Simulation summary

[r2SCAN+rVV10] FeC2N2S2 (C2/m) (remark: not the ground state): mean atomic volume = 16.4 Å³ per atom; vs expt.: volume = 16.92 Å³/atom (10 K, diffraction)
[DFT (PBEsol)] PtTa (Pmma): mean atomic volume = 15.9 Å³ per atom
[DFT (PBEsol)] Ag4C2S3O3 (Pm): mean atomic volume = 17.8 Å³ per atom
[DFT-LDA] CuNiMg2 (Fm-3m): mean atomic volume = 13.7 Å³ per atom
[DFT (PBEsol)] V3HfC4 (Pm-3m): mean atomic volume = 9.7 Å³ per atom
[rev-vdW-DF2] Ga2TeS4 (C2/m): mean atomic volume = 23.5 Å³ per atom
[optB88-vdW] anticotunnite Li2O: mean atomic volume = 8.0 Å³ per atom; vs expt.: Li2O (Fm-3m): volume = 8.18 Å³/atom (diffraction)
[HISS] YZnP (P-6m2): mean atomic volume = 18.3 Å³ per atom
[rVV10] ReWTeSe3 (Pmn21): mean atomic volume = 22.6 Å³ per atom
[HSE06 hybrid DFT] LiTiB (Cmcm): mean atomic volume = 13.3 Å³ per atom
[HSE06 hybrid DFT] Mo3WO8 (Pm-3m): mean atomic volume = 9.8 Å³ per atom
[PET-OMAD-S (machine-learned potential)] HfY2N3 (P-3m1): mean atomic volume = 13.1 Å³ per atom
[N12] InS (Pnnm), ε_biax = -0.5% in the (100) plane: mean atomic volume = 24.6 Å³ per atom; vs expt.: unstrained InS (Pnnm): volume = 23.29 Å³/atom (diffraction)
[DFT (PBEsol)] ordered Ge0.25Si0.75 (P3m1): mean atomic volume = 20.6 Å³ per atom
[DFT (PBEsol)] ordered LaAl0.25Ga0.75 (Cm), ε_biax = +1% in the (001) plane: mean atomic volume = 27.2 Å³ per atom
[SevenNet-0 (machine-learned potential)] AlMgSc (Imma): mean atomic volume = 20.5 Å³ per atom
[CAM-B3LYP] GaRbTe2 (I4/mcm): mean atomic volume = 36.2 Å³ per atom
[r2SCANh] SnCdAg2S2Se2 (Fmm2): mean atomic volume = 26.1 Å³ per atom
[DFT (PBEsol)] Be2CdS2Se (Imm2): mean atomic volume = 17.9 Å³ per atom
[PET-OMAD-S (machine-learned potential)] ordered Sn0.25Ge0.75 (Cm): mean atomic volume = 25.7 Å³ per atom
[MACE-MPA-0+D3(BJ) (machine-learned potential)] Ta2Ca2O7 (C2/m): mean atomic volume = 16.2 Å³ per atom; vs expt.: Ta2Ca2O7 (Fd-3m): volume = 12.67 Å³/atom (diffraction)
[DFT-LDA] Os2Se5 (C2/m): mean atomic volume = 22.6 Å³ per atom
[HSE06 hybrid DFT] In6TeS12 (R-3) (remark: doubtful: it relaxed to a cell whose proportions differ from the given one's by over 8%): mean atomic volume = 25.0 Å³ per atom
[HSE12s] ordered Sn0.3Si0.7 (I-4m2): mean atomic volume = 23.9 Å³ per atom